First-principles data

BaAl2 in Fd-3m
functional: vdW-DF-cx
compression modulus: 46 GPa

Heusler AlMn2V
functional: MACE-MPA-0 (machine-learned potential)
compression modulus: 178 GPa

NbVLi2O6 in R3
functional: PET-OMAD-S (machine-learned potential)
compression modulus: 107 GPa

ordered Sn0.875Si0.125 in P-43m
functional: DFT (LDA)
compression modulus: 50 GPa

Ni5PtFe2 in Pmmm
functional: SevenNet-0 (machine-learned potential)
compression modulus: 183 GPa

WTa2Si6 in C222
functional: MACE-MPA-0 (machine-learned potential)
compression modulus: 277 GPa

Bi2Sb4SeTe8 in Cm
functional: SevenNet-l3i5+D3(BJ) (machine-learned potential)
compression modulus: 38 GPa

Ru2W in P-3m1
functional: DFT-r2SCAN
compression modulus: 308 GPa

indium monobismuthide in P6_3/mmc
functional: WC
compression modulus: 48 GPa

TiNiSi4 in F222
functional: PET-OMat-S (machine-learned potential)
compression modulus: 134 GPa

magnesium germanium nitride in P3m1
functional: DFT-r2SCAN
compression modulus: 144 GPa

ordered GeSe0.5Te0.5 in P4/mmm, pressure: 1.5 GPa
functional: DFT (LDA)
compression modulus: 68 GPa
measured: GeSe0.5Te0.5 (alloy, R3m) at ambient pressure: bulk modulus 43 GPa (synchrotron powder XRD in a diamond anvil cell)

Al2LuScSe6 in P2_1/c
functional: SevenNet-0 (machine-learned potential)
compression modulus: 56 GPa

c-elemental silicon, pressure: 1.5 GPa
functional: PET-OMAD-S (machine-learned potential)
compression modulus: 94 GPa
measured: Si (Fd-3m) at ambient pressure: bulk modulus 98 GPa (isothermal)

SnMg4O5 in R-3m
functional: MACE-MPA-0 (machine-learned potential)
compression modulus: 137 GPa

CeRbOSe in Pmm2
functional: MACE-MPA-0 (machine-learned potential)
compression modulus: 20 GPa

ordered Sc0.4In0.4Al0.2N in R3m
functional: MACE-MPA-0 (machine-learned potential)
compression modulus: 187 GPa

tungsten(IV) selenide in P6_3/mmc, in the unit cell of WS2
functional: PBE+D3(BJ)
compression modulus: 127 GPa
measured: unstrained WSe2 (P63/mmc): bulk modulus 72 GPa

Cd2BaP2 in P-3m1
functional: PET-OMat-S (machine-learned potential)
compression modulus: 50 GPa

AuCu3-type Pb3La
functional: PET-OMat-S (machine-learned potential)
compression modulus: 44 GPa

HfGeSi2O8 in C2/m
functional: PET-MAD-S 1.6 (machine-learned potential)
compression modulus: 264 GPa

SnNaN in P6_3mc
functional: PET-MAD-S 1.6 (machine-learned potential)
compression modulus: 53 GPa

ordered Sc0.5In0.5N in Fd-3m
functional: DFT-PBE
compression modulus: 179 GPa

InSb in Immm
functional: DFT-PBE
compression modulus: 47 GPa
measured: InSb (zincblende, F-43m): bulk modulus 47 GPa

Sn2Ga2Pt3 in Cm
functional: SevenNet-l3i5 (machine-learned potential)
compression modulus: 105 GPa

SrHfMoO6 in F-43m
functional: PET-MAD-S 1.6 (machine-learned potential)
compression modulus: 188 GPa

barium titanium oxide in Pm-3m, in the unit cell of PbTiO3
functional: DFT (LDA)
compression modulus: 239 GPa
measured: unstrained BaTiO3 (cubic perovskite, Pm-3m): bulk modulus 200 GPa

aluminium antimonide in F-43m, in the unit cell of GaSb
functional: rev-vdW-DF2
compression modulus: 49 GPa
measured: unstrained AlSb (zincblende, F-43m): bulk modulus 59 GPa

Sn2LaKO6 in Fm-3m
functional: DFT-PBE
remark: doubtful
compression modulus: 148 GPa

AlLiSi in P4/nmm
functional: DFT-r2SCAN
compression modulus: 48 GPa

Ni4PtFe3 in R-3m
functional: EAM (force field)
compression modulus: 172 GPa

3C-metallic silver
functional: GFN1-xTB (tight binding)
compression modulus: 113 GPa
measured: bulk modulus 100 GPa (approximate value)